Computed values

zinc-blende cadmium(II) sulfide, biaxially strained by +2% in the (111) plane, cell otherwise fixed
functional: PBE0
computed energy gap: 2.70 eV
experiment: unstrained CdS (sphalerite, F-43m): band gap 2.4 eV

rutile stannic oxide, biaxially strained by -0.5% in the (001) plane
functional: PBEsol+SOC
computed energy gap: 0.95 eV
experiment: unstrained SnO2 (rutile, P42/mnm): band gap 3.59 eV (direct forbidden)

zinc(II) oxide [F4̄3m], under uniaxial strain of +2.4% in the [110] direction, other dimensions fixed
functional: GW (G0W0@PBE)
computed energy gap: 1.71 eV
experiment: unstrained ZnO (zinc blende, F-43m): band gap 3.27 eV

Cd₂SrAs₂ [P3̄m1]
functional: LDA
computed energy gap: 0.20 eV

Ga₂Li [Fm3̄m]
functional: r²SCAN
computed energy gap: 0.00 eV

Cu₃ZnBe₂ [P3̄m1]
functional: WC
computed energy gap: 0.00 eV

magnesia
functional: PBEsol+D3(BJ)
computed energy gap: 4.89 eV
experiment: band gap 8.0 eV (rock-salt, approximate value)

ordered Sc₀.₅Al₀.₅N [R3̄m]
functional: BLYP
computed energy gap: 0.98 eV

half-Heusler NiLuSb [F4̄3m]
functional: AM05
computed energy gap: 0.27 eV

ZnBeS₂ [P3m1], biaxially strained by +3% in the (0001) plane
functional: PBEsol
computed energy gap: 3.08 eV

BeLiP [P4/nmm]
functional: HSE06@PBE
computed energy gap: 1.85 eV

fluorite-type strontium chloride, P = 1 GPa
functional: PBE0@PBE
computed energy gap: 7.56 eV
experiment: SrCl2 (Fm-3m) at ambient pressure: band gap 7.5 eV (Cl K and L2)